DFT results

crystal & symmetry & method & volume [Å³ per atom] & experiment \\
\hline
Pt$_{3}$Fe & Cmmm & DFT (PBEsol) & 14.3 & Pt3Fe (Pm-3m): volume = 14.42 Å³/atom (diffraction) \\
La$_{2}$Se$_{2}$HI & Pmm2 & PBE+D3(BJ) & 26.6 & - \\